Calculated properties

Compound  Symmetry  System  Method  Remark  Computed Eg^dir [eV]  lab value
wurtzite ZnO  P63mc  -  PBE+SOC  -  0.774  band gap 3.37 eV (300 K)
Tl3NbSe4  I-43m, No. 217  (110) biaxial strain, ε = +1%  DFT-PBE  -  2.069  -
In3Cu5O4  Pm, No. 6  at a pressure of 1.5 GPa  DFT-HSE06  doubtful: the step to a band edge, which was taken from another method's bands, may not hold here  0.660  -
Cs2SnGeI6  P4/m, No. 83  -  PBE0@PBE  -  1.299  Cs2SnGeI6 (alloy, R3m): band gap 1.5 eV (film, optical absorption)
beta-Sn3N4  P63/m  -  PBE0@PBE  -  1.954  Sn3N4 (Fd-3m): band gap 1.6 eV (powder, soft X-ray absorption and emission spectroscopy)
In4AlPAs4  Cm, No. 8  (010) biaxial strain, ε = -2%  DFT-r2SCAN  -  0.765  -
WMoTe4  Cc, No. 9  -  optB88-vdW  -  0.901  -
TiSi2O6  C2, No. 5  at a pressure of 7.5 GPa  DFT-HSE06  -  6.309  -
chalcopyrite BeGeP2  -  +3% uniaxial deformation along [001], cell otherwise fixed  SCAN  -  1.672  -
In5AlAs6  P3m1, No. 156  (0001) in-plane biaxial strain of -2.25%, no out-of-plane cell relaxation  DFT-PBE  -  0.228  -
WMoS4  P-6m2, No. 187  (0001) biaxial strain, ε = +3%  GFN1-xTB (tight binding)  doubtful: it relaxed to a cell whose proportions differ from the given one's by over 8%  0.827  unstrained Mo0.5W0.5S2 (alloy, P63/mmc): smallest direct gap 1.86 eV (300 K, A exciton transition energy, exciton binding not added)
CsRbSiBrI5  Imm2, No. 44  (001) biaxial strain, ε = +1.6%  DFT-r2SCAN  -  0.690  -
CdHg3Se4  P-43m, No. 215  (001) biaxial strain, ε = -1.5%  mBJ  -  0.442  -
lanthanum copper oxysulfide  P4/nmm, No. 129  -  DFT-PBEsol  -  1.573  band gap 3.1 eV (ZrCuSiAs type, direct)
Sn3GeO8  Cm, No. 8  -  DFT-r2SCAN  -  1.529  -
H2YGaO4  Pm  -3% biaxial strain in the (001) plane, other dimensions held  DFT-PBE  -  3.638  -
InTe  -  sheet  GLLB-SC  -  2.534  -
2H-ScCuO2  -  (0001) in-plane biaxial strain of +1.6%, no out-of-plane cell relaxation  GLLB-SC  -  4.621  unstrained ScCuO2 (3-layer polytype, R-3m): optical gap 3.88 eV (powder, UV-vis absorption spectra)
Al4As3N  P-43m, No. 215  -  DFT-r2SCAN  -  0.339  -
Ge2SiN4  Pm  -  DFT-PBE  -  3.047  -
MgCdZn2O4  P3m1  -  DFT-HSE06  -  2.015  -
gallium(II) sulfide  -  2D form, uniaxial strain εxx = +1.6%, x ∥ shortest lattice vector  HSE06@PBE  -  3.512  -
Al3GaP4  Cm  +3.6% uniaxial strain along [010], other dimensions held  TASK  -  2.361  -
AlGaZnO4  R3m, No. 160  -  DFT-PBE  -  2.072  -
AsSbSTe2  -  2D form  HSE06@PBE  doubtful: the k-points may have missed a band edge, or a crossing of bands  1.607  -
PbSrPt2O6  P-6m2, No. 187  -  BLYP  -  1.527  -
SnSi7C8  P3m1, No. 156  under uniaxial strain of +1.5% in the [11-20] direction  GFN1-xTB (tight binding)  -  2.443  -
Hg11Ga4P4Cl16  C2/m  -  DFT (LDA)  -  2.376  -
hafnium titanate  P21, No. 4  -  PBE0  -  4.872  -
cubic strontium fluoride  -  at a pressure of 4 GPa  DFT-HSE06  -  9.236  -
InAlPAs  R3m, No. 160  (10-10) in-plane biaxial strain of +2%, no out-of-plane cell relaxation  HSE06@PBE  -  1.147  -
Ba2PbTi3O9  P-3m1, No. 164  -  r2SCAN+rVV10  -  2.474  -